rev-vdW-DF2 run on rhombohedral COS in R3m, pressurized to 3 GPa (remark: without LO-TO splitting) finished: ω_max(Γ) = 1993 cm⁻¹ [measured: COS (R3m): highest zone-centre phonon 2004 cm⁻¹ (film, 65 K, infrared transmission at normal incidence)]
HSE06 run on Sr2IrPt3Al4 in P-4m2 finished: V/N = 19.3 Å^3/atom
SevenNet-0 (machine-learned potential) run on monoclinic ScHOSe in P21/m finished: softest optical mode frequency at q = 0 (negative if unstable) = 90.97 cm⁻¹
PBEsol+DMFT run on tetragonal Al2GaFe5 in P4/mmm finished: largest screened d-shell local moment in the paramagnetic phase = 2.202 Bohr magnetons, largest instantaneous d-shell magnetic moment = 2.529 Bohr magnetons
rev-vdW-DF2 run on IrSnTe4 in P2/m (remark: without LO-TO splitting) finished: ω_max(Γ) = 164 cm⁻¹
PBEsol run on BaMgAl3 in I-4m2 finished: softest optical mode frequency at q = 0 (negative if unstable) = 105.9 cm⁻¹
optB88-vdW run on tetragonal Ir5Ag2 in I4/mmm finished: mean density of states in a window of roughly ±0.2 eV centred on EF = 0.822 states/eV per atom
r2SCAN run on tetragonal Ta2LaSi2C in P4/mmm finished: mass density = 8.954 g cm⁻³, average nearest-neighbour interatomic distance = 2.359 angstrom, lattice constant a = 4.299 angstrom, unit cell dimension c = 5.711 angstrom, Ta-site bond length averaged over the 2 nearest neighbours = 2.149 angstrom
PBEsol run on tetragonal Cs3SeO4F in I4/mcm finished: V/N = 21.7 Å^3/atom
AM05 run on IrTi7 in Fm-3m finished: mean density of states in a window of roughly ±0.2 eV centred on EF = 1.848 states/eV per atom
PBEsol run on tetragonal CuRu9Fe2 in P4/mmm finished: net spin moment = 0.09 μ_B/atom
PBEsol run on Ag9Cu in P4/m, +3% biaxial strain in the (100) plane finished: V/N = 16.4 Å^3/atom